MEAM (force field) run on epsilon-iron finished: bulk modulus K = 174 GPa; vs observed: Fe (Im-3m): bulk modulus 169.8 GPa (293 K, soft)
r2SCAN run on ordered Ga₂S₁.₅Te₁.₅ (space group Immm) finished: near-Fermi-level density of states (DOS, window half-width ≈ 0.2 eV) = 0.391 states/eV per atom
LDA run on lead sesquioxide (space group Cmcm) finished: enthalpy of formation = -1.2 eV atom⁻¹; vs observed: Pb2O3 (P21/c): formation enthalpy -491.7 kJ/mol, or -1.019 eV/atom (298 K)
PBEsol run on B1 silver(I) chloride, -0.5% biaxial strain in the (001) plane finished: electron effective mass = 0.25 m_0; vs observed: unstrained AgCl (Fm-3m): electron mass 0.43 m_e (polaron)
PBE run on wurtzite ZnS (space group P63mc), -1.2% biaxial strain in the (0001) plane finished: low-frequency dielectric constant = 9; vs observed: unstrained ZnS (F-43m): static permittivity 8.9 (300 K, oscillator fit to infrared reflectivity)
MACE-MPA-0 (machine-learned potential) run on Mn-Fe-Pt-Pd compound MnFePtPd₅ (space group Pmmm) finished: volume = 15 Å3/atom
MACE-MPA-0+D3(BJ) (machine-learned potential) run on hexagonal YAlO3 (space group P63/mmc) finished: volume = 12 Å3/atom; vs observed: volume 12.34 Å³/atom (diffraction)
LDA run on cubic CsPbBr3 (space group Pm-3m) finished: volume = 38 Å3/atom; vs observed: volume 40.45 Å³/atom (diffraction)
PBEsol run on Ta₃Al₃C₅ (tantalum aluminum carbide) (space group P6₃/mmc), +1% uniaxial strain along [1-100] finished: average transverse strain = -0.275 %
BLYP run on ordered CuIn₀.₅Ga₀.₅O₂ (space group P3̄m1) finished: elastic stiffness c33 = 331.4 GPa, elastic stiffness c44 = 22.07 GPa, Voigt-Reuss-Hill Poisson ratio ν_VRH = 0.352, polycrystalline longitudinal sound velocity = 5.267 km s⁻¹, S-wave velocity of the polycrystalline material = 2.519 km s⁻¹, Debye temperature from elastic constants = 353.9 K
PBEsol run on InCuO (indium copper oxide) (space group Aem2), -0.5% uniaxial strain along [100] finished: near-Fermi-level density of states (DOS, window half-width ≈ 0.4 eV) = 0.189 states/eV per atom, strain energy = 0.063 meV/atom
PBE run on Lu-Cu compound LuCu₅ (space group F4̄3m), +2% biaxial strain in the (001) plane, other dimensions held finished: near-Fermi-level density of states (DOS, window half-width ≈ 0.2 eV) = 0.552 states/eV per atom